[r2SCAN] Fe3In in Pm-3n, constrained to the Fe3Cd lattice: average DOS within approximately ±0.2 eV of the Fermi level = 0.614 states/eV per atom, electron spin polarization in an energy window around EF = -35.00 %, highest spin moment of any atom = 2.798 μ_B
[PBEsol] chalcopyrite MgSiP2 in I-42d, -3% uniaxial strain along [110]: mh* (harmonic average over directions) = 0.349 m_0, strain energy = 4.420 meV per atom, stress along the uniaxial loading direction (positive for tension) = -2.291 GPa
[PBEsol] In3TeSeS2 in P-1, P-1 configuration, 80% heteroatomic pairs: formation enthalpy = -0.45 eV/atom
[r2SCAN] Ge5Se3Te2 in C2/m, at 1.5 GPa: a = 13.42 Å, lattice parameter b = 4.047 Å, c-axis length = 9.860 Å, volumetric mass density = 6.090 g/cc, mean nearest-neighbor separation = 2.805 Å
[BLYP] SrB2PbO6 in R-3: computed Eg^dir = 1.772 eV
[MACE-MPA-0 (machine-learned potential)] In5BP4Sb2 in Cm: formation enthalpy = -0.01 eV/atom
[SOGGA] Pt3Ni4Ge4 in P3m1, [0001] axis strained by +2.4%, remaining dimensions unchanged: average DOS within approximately ±0.4 eV of the Fermi level = 0.451 states/eV per atom
[PBEsol] CmPd3 in Pm-3m, uniaxially strained by -1.5% along [110]: volume per atom = 17.0 Å³/atom
[TM] FeCo2Ge in P4/mmm (remark: doubtful: it includes the strain energy of another functional's geometry): formation enthalpy = -0.25 eV/atom; vs expt.: FeCo2Ge (Fm-3m): formation enthalpy -46.39 kJ/mol, or -0.1202 eV/atom (powder, 298 K, high-temperature direct synthesis calorimetry)
[MACE-MPA-0 (machine-learned potential)] Sn4C3O in R-3m (remark: without LO-TO splitting): top zone-centre optical mode = 363 cm⁻¹
[MACE-MPA-0 (machine-learned potential)] L12 NbAl3: volume per atom = 15.9 Å³/atom
[HSE06+D3] C12H8N2O4 in P-1, under an applied pressure of 2 GPa: a = 3.527 Å, lattice parameter b = 6.144 Å, c-axis length = 10.60 Å, volumetric mass density = 1.807 g/cc, mean nearest-neighbor separation = 1.157 Å, d_min(N–first shell) = 1.321 Å; vs expt.: C12H8N2O4 (P-1): a = 3.738, b = 6.393, c = 10.779 Å (single crystal, 298 K, single-crystal X-ray diffraction, on the paper's own axes)
[evGW0@PBEsol] Tl5Br4I in C2/m, +1.5% biaxial strain in the (001) plane: computed Eg^dir = 3.279 eV
[SevenNet-0 (machine-learned potential)] V6WSi in Pm-3: isotropic shear modulus μ (Hill approximation) = 46.39 GPa, modulus of elasticity (Hill average) = 129.5 GPa, elastic constant C11 = 261.5 GPa, elastic constant C12 = 178.8 GPa, elastic constant C44 = 50.09 GPa, Hill-averaged Poisson ratio = 0.395
[r2SCAN+D4] La2GaTe in Cmcm (remark: doubtful: it includes the strain energy of another functional's geometry): formation enthalpy = -1.26 eV/atom
[r2SCAN+D3(BJ)-ATM] C6Cl2Sb2S4 in P2_1/c (remark: doubtful: it includes the strain energy of another functional's geometry): formation enthalpy = 0.11 eV/atom
[r2SCAN] Cu3Mo13 in Amm2: a = 6.308 Å, lattice parameter b = 8.776 Å, c-axis length = 8.688 Å, volumetric mass density = 9.929 g/cc, mean nearest-neighbor separation = 2.648 Å
[HSE06] Cu2BiAlSe4 in I-42m: formation enthalpy = -0.52 eV/atom
[GW (G₀W₀@PBE)] NaScO2 in R-3m: computed energy band gap = 3.28 eV
[HSE06+D3] CSe2 in Cmce, under an applied pressure of 3 GPa: relative enthalpy ΔH vs. the P42/mnm polymorph = -34.83 meV per atom
[SevenNet-l3i5 (machine-learned potential)] SrMg2Ta2O8 in R3m: lowest q = 0 optical phonon frequency ν_opt (minus sign if imaginary) = -105.8 cm⁻¹
[r2SCAN] LuGa2Al4P7 in Imm2, under an applied pressure of 2 GPa: largest Ga–ligand distance in the first coordination shell = 2.362 Å, dilatation ΔV/V = -2.225 %
[PBEsol] Fe3Ge in Fm-3m, no spin: a = 5.587 Å, volumetric mass density = 9.146 g/cc, mean nearest-neighbor separation = 2.419 Å; vs expt.: Fe3Ge (Fm-3m): a = 5.77 Å (nanostructure, HAADF-STEM)
[rev-vdW-DF2] Sb2O3 in P2_1/m, under an applied pressure of 4 GPa: computed energy band gap = 2.44 eV; vs expt.: Sb2O3 (senarmontite, Fd-3m) at ambient pressure: band gap 4.2 eV